Calculated properties

* TeO$_2$ [Fdd2, No. 43], (001) biaxial strain, ε = +3%: r²SCAN lowest optical phonon frequency at Γ (imaginary shown as negative) 123.4 cm⁻¹, average electronic part of the relative permittivity 4.418, direction-averaged n(0) 2.102; vs expt.: unstrained TeO2 (alpha, tetragonal paratellurite, P41212): electronic permittivity 5.38 (single crystal, along c, 300 K, FT-IR reflectance); unstrained TeO2 (phase not stated): refractive index 2.35 (visible)